DFT results

According to PBEsol, NbNaSe2 [P6_3/mmc, hexagonal] ((0001) in-plane biaxial strain of -2.4%) has a lowest zone-center optical phonon frequency (negative if imaginary) of 39.24 cm^-1.

According to rigid-ion Morse (force field), ZrSc2BaO6 [I-42m, tetragonal] has an average volume per atom of 13 Å³/atom.

According to GW (G0W0@PBE), CsPbClBr2 [P4/mmm] (at 2 GPa) has a theoretical E_gap of 2.5 eV. In experiments on CsPbClBr2 (phase not stated) at ambient pressure, the band gap is 2.57 eV (polycrystal).

At the SevenNet-0 (machine-learned potential) level, Nb2TaK3O9 [Cm, monoclinic] shows a bulk modulus K of 119 GPa.

According to PBEsol, Ni7Co2Fe2Mn [Amm2, orthorhombic] ((001) in-plane biaxial strain of -3.6%) has a longest Fe–neighbour distance in the first coordination sphere of 2.533 angstrom and a lattice strain perpendicular to the (001) planes of 2.586 %.

According to MACE-MPA-0 (machine-learned potential), Al2CuAg [Pmm2, orthorhombic] has a shear modulus (VRH average) of 34.85 GPa, a modulus of elasticity (Hill average) of 93.50 GPa, a Poisson's ratio (Hill) of 0.341, a longitudinal sound velocity vl (polycrystalline) of 4.831 km s⁻¹, a polycrystalline shear wave velocity of 2.371 km s⁻¹ and a Debye temperature from elastic constants of 320.8 K.

At the PBEsol level, a nanosheet of ordered In0.5Ga0.5Te (remark: doubtful) shows a VBM depth below vacuum of 5.3 eV.

At the PET-OMAD-S (machine-learned potential) level, Mo2WC3 [P-6m2, hexagonal] (under 3 GPa) (remark: without LO-TO splitting) shows a maximum zone-center phonon frequency (no LO-TO splitting) of 734 cm^-1.

At the LDA level, a sheet of SnSe2 shows a VBM depth below vacuum of 6.1 eV.

According to LDA+U, ordered Zr0.5Ti0.5S2 [P-4m2, tetragonal] has a theoretical E_gap of 0.4 eV.

At the LDA level, ordered Ta0.2Nb0.8N [Amm2, orthorhombic] ((001) in-plane biaxial strain of +0.8%) shows a DOS within ~0.2 eV of EF of 0.107 states/eV per atom.

According to PBE, AlCoCu2 [P-3m1, trigonal] has a net magnetic moment μ of 0.0 μB per atom.

At the LDA level, In4Ga3AlN8 [P-4] shows a conduction-band effective mass of 0.09 m_e.

At the PET-MAD-S 1.6 (machine-learned potential) level, cubic perovskite cesium lead iodide shows an average volume per atom of 51 Å³/atom. Experiment gives CsPbI3 (Pnma) a volume of 44.51 Å³/atom (295 K, diffraction).

According to PBEsol, InKP2S7 [C2, monoclinic] ((001) in-plane biaxial strain of -0.75%) has an average volume per atom of 25 Å³/atom. Measurements on unstrained InKP2S7 (C2) find a volume of 24.74 Å³/atom (diffraction).

According to PBE, Si3Sb4 [P6_3/m, hexagonal] has a DOS within ~0.4 eV of EF of 0.330 states/eV per atom.

At the PBE level, wurtzite boron nitride shows a theoretical E_gap of 5.2 eV. Experimentally, BN (phase not stated) has a band gap of 6.0 eV (indirect).

According to PBE, CrB-type strontium monosilicide [Cmcm, orthorhombic] ((100) in-plane biaxial strain of +1.2%) has an average volume per atom of 28 Å³/atom. Experimentally, unstrained SrSi (Cmcm) has a volume of 27.64 Å³/atom (diffraction).

According to PBE, a nanosheet of germanium monosulfide (GeS) (under an in-plane biaxial strain of +1%) (remark: doubtful: it relaxed to a cell whose proportions differ from the given one's by over 8%) has a strain energy Es of 1.092 meV per atom and an average in-plane stress σ2D (+ tensile, − compressive) of 0.452 N/m.

At the PBE+D3(BJ) level, t-tellurium (remark: doubtful: so small a gap may close between the k-points) shows a theoretical E_gap of 0.1 eV. In experiments on it, the band gap is 0.32 eV (hexagonal, electrical conductivity).

According to PBE, InGaAsBi [Pmm2, orthorhombic] ((100) in-plane biaxial strain of +1.2%) has an average volume per atom of 32 Å³/atom.

According to MACE-MPA-0 (machine-learned potential), V5HfCN5 [P3m1, trigonal] has a shear modulus (VRH average) of 114.5 GPa, a modulus of elasticity (Hill average) of 301.6 GPa, a single-crystal elastic constant C11 of 405.1 GPa, a single-crystal elastic constant C12 of 155.0 GPa, a single-crystal elastic constant C13 of 222.5 GPa and a single-crystal elastic constant C33 of 497.9 GPa.

According to PBEsol, NiPdGeSi [Pmn2_1, orthorhombic] has a mass density of 7.942 g/cc, a mean nearest-neighbour distance of 2.363 angstrom, a lattice parameter a of 3.408 angstrom, a length of lattice vector b of 5.503 angstrom, a cell parameter along the c axis of 5.928 angstrom and an average of the 10 shortest interatomic distances from the Pd site of 2.615 angstrom.

At the PET-OMat-S (machine-learned potential) level, Al3In3LuMg [P-4m2, tetragonal] shows a formation energy per atom of -0.1 eV/atom.

According to r2SCAN, BiCs [P2_1/c, monoclinic] (shear strain of +6.75% between the [001] and [010] directions) has a theoretical E_gap of 0.5 eV.

At the r2SCAN level, LiRhIn2 [Fm-3m] shows a lowest zone-center optical phonon frequency (negative if imaginary) of 137.3 cm^-1.

At the PBE level, ordered Co2Si0.75Ge0.25 [Pm, monoclinic] ((001) in-plane biaxial strain of +1%) shows a DOS within ~0.4 eV of EF of 0.979 states/eV per atom, a spin polarization around the Fermi energy of -16.87 %, a maximum atom-resolved spin moment of 0.632 μB, a strain energy Es of 2.184 meV per atom and an average in-plane stress (σxx + σyy)/2 (tensile > 0) of 3.102 GPa.

According to PBEsol, Sn2GeSi3N8 [Pm, monoclinic] ((001) in-plane biaxial strain of +2.4%) has an average volume per atom of 13 Å³/atom.

At the PBEsol level, phenacite-type germanium nitride (initial space group P63/m) shows a lattice parameter a of 8.057 angstrom, a cell parameter along the c axis of 3.085 angstrom, a mass density of 5.246 g/cc, a mean nearest-neighbour distance of 1.837 angstrom and a smallest separation between any germanium atom and another atom of 1.835 angstrom. Experiment gives it a = 8.032 Å (powder diffraction). Experiment gives Ge3N4 (hexagonal) a density of 5.25 g/cm³ (powder, 298 K).

At the PBEsol level, gallium nitride (GaN) ((11-20) in-plane biaxial strain of +1.5%) (remark: without LO-TO splitting) shows a maximum zone-center phonon frequency (no LO-TO splitting) of 651 cm^-1. Experiment gives unstrained GaN (P63mc) a highest zone-centre phonon of 692 cm⁻¹ (300 K, inelastic x-ray scattering).

At the CHGNet 0.3.0 (machine-learned potential) level, β-silicon nitride ((0001) in-plane biaxial strain of -1%) shows a strain energy Es of 2.464 meV per atom and an average in-plane stress (σxx + σyy)/2 (tensile > 0) of -3.731 GPa.

At the vdW-DF-cx level, hcp Ni [P63/mmc] (spins alternating (0001) planes) shows a maximum atom-resolved spin moment of 0.000 μB. In the lab, Ni (fcc, Fm-3m) shows an ordered moment of 0.6 μB (for Ni, 0 K, neutron diffraction).